r2SCAN gives TiNaRbO$_3$ (C2/c, #15) a pressure coefficient of the band gap dE_g/dP of 7.0 meV/GPa, a theoretical dE_g/d ln V of -0.45 eV, a theoretical dE_g^dir/d ln V of -0.64 eV and a bulk modulus B of 64.6 GPa. r²SCAN+rVV10 gives NaH2AsO4·H2O (P21/m) a pressure coefficient of the band gap dE_g/dP of 65.9 meV/GPa, a theoretical dE_g/d ln V of -2.31 eV, a theoretical dE_g^dir/d ln V of -2.81 eV and a bulk modulus B of 35.1 GPa. r²SCAN+rVV10 predicts that C$_9$H$_9$NO$_3$S (P$\bar{1}$, #2) has a pressure coefficient of the band gap dE_g/dP of -122 meV/GPa, a theoretical dE_g/d ln V of 1.49 eV, a theoretical dE_g^dir/d ln V of 1.48 eV and a bulk modulus B of 12.2 GPa. r2SCAN gives BaInF5 (Immm) a pressure coefficient of the band gap dE_g/dP of 35.2 meV/GPa, a theoretical dE_g/d ln V of -1.98 eV, a theoretical dE_g^dir/d ln V of -4.62 eV and a bulk modulus B of 56.1 GPa. r²SCAN+U gives Mn$_2$BO$_3$F (Pnma, #62) a pressure coefficient of the band gap dE_g/dP of 2.0 meV/GPa, a theoretical dE_g/d ln V of -0.23 eV, a theoretical dE_g^dir/d ln V of -0.23 eV, a normalized volume derivative of the magnetic moment, (V/M)(dM/dV) of 0.07 and a bulk modulus B of 116 GPa. r2SCAN gives GaSr$_2$BaO$_4$F (I4/mcm, #140) a pressure coefficient of the band gap dE_g/dP of 81.0 meV/GPa, a theoretical dE_g/d ln V of -7.76 eV, a theoretical dE_g^dir/d ln V of -7.09 eV and a bulk modulus B of 95.8 GPa. r2SCAN gives PtP2O7 (P-1) a pressure coefficient of the band gap dE_g/dP of 47.1 meV/GPa, a theoretical dE_g/d ln V of -3.08 eV, a theoretical dE_g^dir/d ln V of -2.76 eV and a bulk modulus B of 65.4 GPa. r2SCAN predicts that ZnNbF6 (P-1) has a pressure coefficient of the band gap dE_g/dP of -102 meV/GPa, a theoretical dE_g/d ln V of 1.56 eV, a theoretical dE_g^dir/d ln V of 0.50 eV, a normalized volume derivative of the magnetic moment, (V/M)(dM/dV) of 0.03 and a bulk modulus B of 15.3 GPa. As measured, In0.5Ga0.5P (alloy, F-43m) has a pressure slope of the gap of 88 meV/GPa. r2SCAN gives chalcopyrite In$_{0.5}$Ga$_{0.5}$P a pressure coefficient of the band gap dE_g/dP of 92.2 meV/GPa, a theoretical dE_g/d ln V of -7.13 eV, a theoretical dE_g^dir/d ln V of -7.13 eV and a bulk modulus B of 77.4 GPa. r2SCAN gives mückeite (NiCuBiS$_3$) a pressure coefficient of the band gap dE_g/dP of 3.9 meV/GPa, a theoretical dE_g/d ln V of -0.24 eV, a theoretical dE_g^dir/d ln V of -0.37 eV and a bulk modulus B of 60.2 GPa. r2SCAN gives CuY$_2$Ge$_2$O$_8$ (Cm, #8) a pressure coefficient of the band gap dE_g/dP of -33.8 meV/GPa, a theoretical dE_g/d ln V of 3.18 eV, a normalized volume derivative of the magnetic moment, (V/M)(dM/dV) of 0.19 and a bulk modulus B of 94.2 GPa. r2SCAN predicts that Cd$_2$CaAs$_2$ (P$\bar{3}$m1, #164) has a pressure coefficient of the band gap dE_g/dP of 57.2 meV/GPa, a theoretical dE_g/d ln V of -3.15 eV, a theoretical dE_g^dir/d ln V of -3.15 eV and a bulk modulus B of 55.1 GPa. r²SCAN+rVV10 predicts that Ba$_2$SeF$_2$ (Fddd, #70) has a pressure coefficient of the band gap dE_g/dP of -5.8 meV/GPa, a theoretical dE_g/d ln V of 0.28 eV, a theoretical dE_g^dir/d ln V of 0.53 eV and a bulk modulus B of 48.8 GPa. r2SCAN predicts that β-Zn$_2$P$_2$O$_7$ has a pressure coefficient of the band gap dE_g/dP of 45.0 meV/GPa, a theoretical dE_g/d ln V of -6.02 eV, a theoretical dE_g^dir/d ln V of -7.39 eV and a bulk modulus B of 134 GPa. r2SCAN predicts that Na$_2$HPO$_4$·H$_2$O (P$\bar{1}$, #2) has a pressure coefficient of the band gap dE_g/dP of 128 meV/GPa, a theoretical dE_g/d ln V of -5.54 eV, a theoretical dE_g^dir/d ln V of -5.52 eV and a bulk modulus B of 43.3 GPa. r²SCAN+rVV10 predicts that C10H20Br2GeS4 (P2/c) has a pressure coefficient of the band gap dE_g/dP of -146 meV/GPa, a theoretical dE_g/d ln V of 1.69 eV, a theoretical dE_g^dir/d ln V of 1.20 eV and a bulk modulus B of 11.5 GPa. r²SCAN+rVV10 predicts that LaCaSbTe (R3m, #160) has a pressure coefficient of the band gap dE_g/dP of -61.8 meV/GPa, a theoretical dE_g/d ln V of 2.85 eV, a theoretical dE_g^dir/d ln V of 2.14 eV and a bulk modulus B of 46.2 GPa. r²SCAN+U gives BaSr7Mo8O24 (P2) a pressure coefficient of the band gap dE_g/dP of -8.0 meV/GPa, a theoretical dE_g/d ln V of 1.40 eV, a normalized volume derivative of the magnetic moment, (V/M)(dM/dV) of 0.46 and a bulk modulus B of 174 GPa. r2SCAN gives SnK$_2$O$_2$ (P2$_1$2$_1$2$_1$, #19) a pressure coefficient of the band gap dE_g/dP of 17.4 meV/GPa, a theoretical dE_g/d ln V of -0.43 eV, a theoretical dE_g^dir/d ln V of -0.43 eV and a bulk modulus B of 24.6 GPa. r²SCAN+rVV10 gives C$_{10}$H$_{11}$NO$_4$ (P$\bar{1}$, #2) a pressure coefficient of the band gap dE_g/dP of -132 meV/GPa, a theoretical dE_g/d ln V of 1.71 eV, a theoretical dE_g^dir/d ln V of 1.31 eV and a bulk modulus B of 12.9 GPa. Experiment gives Ge2Sb2Te5 (P-3m1) a bulk modulus of 44 GPa (trigonal, Birch-Murnaghan fit). r²SCAN+rVV10 gives hexagonal Ge$_2$Sb$_2$Te$_5$ (P$\bar{3}$m1, #164) a pressure coefficient of the band gap dE_g/dP of -167 meV/GPa, a theoretical dE_g/d ln V of 5.86 eV, a theoretical dE_g^dir/d ln V of 7.07 eV and a bulk modulus B of 35.1 GPa. r2SCAN gives AlMnY$_3$S$_7$ (P6$_3$, #173) a pressure coefficient of the band gap dE_g/dP of -28.6 meV/GPa, a theoretical dE_g/d ln V of 1.80 eV, a theoretical dE_g^dir/d ln V of 1.66 eV, a normalized volume derivative of the magnetic moment, (V/M)(dM/dV) of 0.15 and a bulk modulus B of 62.8 GPa. r²SCAN+U predicts that CuFe$_2$F$_8$·2H$_2$O (C2/c, #15) has a pressure coefficient of the band gap dE_g/dP of -82.2 meV/GPa, a theoretical dE_g/d ln V of 2.94 eV, a theoretical dE_g^dir/d ln V of 2.61 eV, a normalized volume derivative of the magnetic moment, (V/M)(dM/dV) of 0.02 and a bulk modulus B of 35.8 GPa. In the lab, TiMg2O4 (cubic inverse spinel, Fd-3m) shows a bulk modulus of 152 GPa (ultrasonic measurements). r2SCAN predicts that TiMg$_2$O$_4$ (Pbam, #55) has a pressure coefficient of the band gap dE_g/dP of 7.1 meV/GPa, a theoretical dE_g/d ln V of -1.12 eV, a theoretical dE_g^dir/d ln V of -1.12 eV and a bulk modulus B of 159 GPa. r2SCAN gives CaNbSi2O7 (C2) a pressure coefficient of the band gap dE_g/dP of -2.2 meV/GPa, a theoretical dE_g/d ln V of 0.33 eV, a theoretical dE_g^dir/d ln V of 0.07 eV, a normalized volume derivative of the magnetic moment, (V/M)(dM/dV) of 0.16 and a bulk modulus B of 151 GPa. In the lab, Ca2MgSi2O7 (P-421m) shows a bulk modulus of 99 GPa (powder, synchrotron X-ray diffraction below about 1.7 GPa). r2SCAN gives Ca2MgSi2O7 (P21/c) a pressure coefficient of the band gap dE_g/dP of 77.1 meV/GPa, a theoretical dE_g/d ln V of -4.73 eV, a theoretical dE_g^dir/d ln V of -4.73 eV and a bulk modulus B of 61.4 GPa. r2SCAN predicts that LaCN$_2$Cl (P2$_1$/m, #11) has a pressure coefficient of the band gap dE_g/dP of 24.9 meV/GPa, a theoretical dE_g/d ln V of -1.98 eV and a bulk modulus B of 79.4 GPa. r²SCAN+rVV10 gives C12H2AgBr2N4 (P-1) a pressure coefficient of the band gap dE_g/dP of -99.1 meV/GPa, a theoretical dE_g/d ln V of 1.58 eV, a theoretical dE_g^dir/d ln V of 1.94 eV and a bulk modulus B of 15.9 GPa. r2SCAN gives Ag$_{15}$P$_4$S$_{16}$Cl$_3$ (I$\bar{4}$3d, #220) a pressure coefficient of the band gap dE_g/dP of 35.9 meV/GPa, a theoretical dE_g/d ln V of -1.96 eV, a theoretical dE_g^dir/d ln V of -2.63 eV and a bulk modulus B of 54.7 GPa. r2SCAN gives K$_2$SnO$_6$H$_6$ (R$\bar{3}$, #148) a pressure coefficient of the band gap dE_g/dP of 74.7 meV/GPa, a theoretical dE_g/d ln V of -2.84 eV, a theoretical dE_g^dir/d ln V of -2.84 eV and a bulk modulus B of 38.1 GPa. r2SCAN predicts that CaNa$_2$P$_4$O$_{12}$ (P4/nbm, #125) has a pressure coefficient of the band gap dE_g/dP of 48.4 meV/GPa, a theoretical dE_g/d ln V of -3.31 eV, a theoretical dE_g^dir/d ln V of -3.31 eV and a bulk modulus B of 68.4 GPa. r²SCAN+rVV10 gives Ba$_2$GeSe$_2$S$_2$ (P2$_1$/m, #11) a pressure coefficient of the band gap dE_g/dP of -97.4 meV/GPa, a theoretical dE_g/d ln V of 2.86 eV and a bulk modulus B of 29.4 GPa.